Simulation summary

crystal & space group & system & expt. & method & computed smallest direct gap [eV] \\
\hline
ZrO$_{2}$ (zirconia) & Pnma & - & ZrO2 (monoclinic, P21/c): smallest direct gap 5.3 eV (electron energy loss spectroscopy) & PBE0@PBE & 7.007 \\
bismoclite (bismuth oxychloride) & - & ε_[001] = -1%, uniaxial & unstrained BiOCl (P4/nmm): smallest direct gap 3.5 eV (298 K, optical absorption) & DFT (LDA) & 2.833 \\
ordered Sn$_{0.5}$Ge$_{0.5}$Bi$_{2}$Te$_{4}$ & - & two-dimensional (2D) nanosheet & - & DFT-HSE06 & 1.308 \\
ordered Hf$_{0.25}$Ti$_{0.75}$O$_{2}$ & C2/m & (100) in-plane biaxial strain of +4.5% & - & DFT-PBEsol & 1.969 \\
ordered Hg$_{0.5}$Zn$_{0.5}$S$_{0.5}$Se$_{0.5}$ & R3m & ε = +2% along [0001], all other strain components zero & - & HSE06@PBE & 1.116 \\
ZrGe$_{3}$Si$_{2}$N$_{8}$ & Pm & - & - & HSE06@PBE & 3.483 \\
B1 rubidium fluoride & - & - & band gap 10.3 eV (rock salt, mostly low-temperature values) & GW (G0W0 from PBE) & 8.803 \\
ordered Cd$_{0.375}$Zn$_{0.625}$S & P3m1 & - & - & DFT-PBEsol & 1.190 \\
AlGaInAs$_{3}$ & P3m1 & - & - & HSE06@PBE & 0.886 \\
SnO2 & P6222 & - & SnO2 (P42/mnm): band gap 3.5 eV (n-type electrode) & PBE+D3 & 1.786 \\
ordered Sn$_{0.125}$Si$_{0.375}$Ge$_{0.5}$ & Amm2 & (001) in-plane biaxial strain of +1.2% & - & DFT-HSE06 & 0.672 \\
B2NP & P-6m2 & at 2 GPa & - & DFT-HSE06 & 0.744 \\
cubic indium phosphide & F$\bar{4}$3m & (001) in-plane biaxial strain of -1% & unstrained InP (sphalerite, F-43m): band gap 1.35 eV (at Γ) & HSE06@PBE & 1.081 \\
Si$_{3}$Ge$_{2}$Sn & Imm2 & ε_[100] = -0.8%, uniaxial & - & DFT-PBEsol & 0.229 \\
LaScO$_{3}$ (lanthanum scandate) & P3m1 & - & LaScO3 (Pnma): band gap 6.0 eV (onset of optical conductivity) & DFT-HSE06 & 5.443 \\
CuH$_{2}$OCl & Cmcm & - & - & DFT-HSE06 & 3.135 \\